| compound | symmetry | case | theory | remark | result | measured |
|---|---|---|---|---|---|---|
| Co2InB2 | No. 65 | - | r²SCAN | - | formation energy 0.00 eV per atom | - |
| CsLiAg2Te2 | No. 164 | - | GGA-PBEsol | - | lowest optical phonon at the zone centre (negative if imaginary) 16.72 cm⁻¹ | - |
| TiMnAlGa | No. 139 | - | MACE-MPA-0 (machine-learned potential) | - | transverse speed of sound in a polycrystal 3.415 km/s; elastic Debye temperature 460.8 K | - |
| La2Rh3Pt | No. 166 | - | MACE-MPA-0 (machine-learned potential) | - | lowest optical phonon at the zone centre (negative if imaginary) 68.80 cm⁻¹ | - |
| RbLiTiF6 | No. 149 | - | GGA-PBEsol | - | formation energy -3.28 eV per atom | - |
| InGa3As4 | No. 38 | - | GGA-PBEsol | - | formation energy -0.26 eV per atom | - |
| HgTe | F-43m | +1.2% biaxial strain in the (001) plane | CAM-B3LYP | doubtful: the run may have ended in a false, metastable or unconverged electronic or spin state | energy relative to the unstrained cell 12.14 meV/atom; mean in-plane stress, positive in tension 0.468 GPa | - |
| cubic CdO2 | - | - | GGA-PBEsol | without LO-TO splitting | highest zone-center phonon 862 cm⁻¹ | - |
| MgLaCd2 | Fm-3m | - | MS-B86bl | - | formation energy -0.38 eV per atom | - |
| gamma-InSe | No. 160 | under biaxial strain of +1.2% in the (0001) plane | PET-OMat-S+D3(BJ) (machine-learned potential) | - | volume 29.7 Å³ per atom | - |
| NaTlO2 | No. 160 | - | DD-RSH-CAM | - | calculated band gap 2.56 eV | - |
| Ta2V3Mn | No. 166 | at the lattice parameters of Zr2V3Mn | PET-OMat-S (machine-learned potential) | - | lowest optical phonon at the zone centre (negative if imaginary) 121.8 cm⁻¹ | - |
| BaMg2Si2 | No. 139 | - | r²SCAN | - | volume 23.8 Å³ per atom | volume = 23.98 Å³/atom (diffraction) |
| Hg3NCl3 | No. 6 | - | r²SCAN | - | formation energy -0.22 eV per atom | - |
| Ni4Zn3Al | No. 139 | - | SevenNet-l3i5 (machine-learned potential) | - | lowest optical phonon at the zone centre (negative if imaginary) 135.7 cm⁻¹ | - |
| Ca2GeSe4 | No. 40 | - | optB88-vdW | - | calculated smallest direct gap 1.650 eV | - |
| BeHgCdSe3 | Imm2 | - | SevenNet-0 (machine-learned potential) | - | bulk modulus 53 GPa | - |
| LiBeAs | P4/nmm | -1.5% biaxial strain in the (100) plane | GGA-PBEsol | without LO-TO splitting | highest zone-center phonon 575 cm⁻¹ | - |
| In3NP2 | No. 44 | - | PET-OMAD-S (machine-learned potential) | without LO-TO splitting | highest zone-center phonon 504 cm⁻¹ | - |
| SrCaCd2 | No. 225 | at the lattice parameters of SrCaAg2 | r²SCAN | without LO-TO splitting | highest zone-center phonon 174 cm⁻¹ | - |
| In2Ga2NAs3 | No. 8 | - | r²SCAN+D4 | - | formation energy -0.28 eV per atom | - |
| In2AgSn2 | No. 164 | - | SOGGA | - | volume 25.2 Å³ per atom | - |
| CsK2Cu3As2 | No. 166 | at p = 2 GPa | r²SCAN | - | lowest optical phonon at the zone centre (negative if imaginary) 59.32 cm⁻¹ | - |
| Pt3Al | No. 225 | at the lattice parameters of Cu3Al | GGA-PBEsol | - | density of states within about 0.2 eV of the Fermi level 0.480 states/eV per atom; mean Fermi velocity 4.602 10⁵ m/s | - |
| Pb6CdSTe6 | R3m | - | r²SCAN | - | hole mass (harmonic mean over directions) 0.222 m_e | - |
| RbLiMgSe2 | No. 119 | - | GGA-PBEsol | - | hole mass (harmonic mean over directions) 1.035 m_e; shear modulus (Hill average) 13.78 GPa; Young's modulus (Hill average) 34.70 GPa; elastic constant C11 57.70 GPa; elastic constant C12 8.71 GPa | - |
| Ca2Al4Se3S5 | No. 1 | - | r²SCAN | - | mean electronic relative permittivity 4.788; long-wavelength refractive index (mean over directions) 2.188 | - |
| SnGe3C2 | No. 156 | +1.6% biaxial strain parallel to (0001), zero out-of-plane strain | PBEsol+D3 | - | density of states within about 0.2 eV of the Fermi level 0.109 states/eV per atom | - |
| TaAsSe | No. 57 | - | GGA-PBEsol | - | bulk modulus 129 GPa | - |
| In2B3As4Sb | No. 8 | - | r²SCAN | without LO-TO splitting | highest zone-center phonon 610 cm⁻¹ | - |
| HfTiSi2O8 | I-4m2 | - | LDA | - | volume 10.0 Å³ per atom | - |
| In2Ge2Ga2Te5Se | No. 38 | - | r²SCAN | - | volume 27.5 Å³ per atom | - |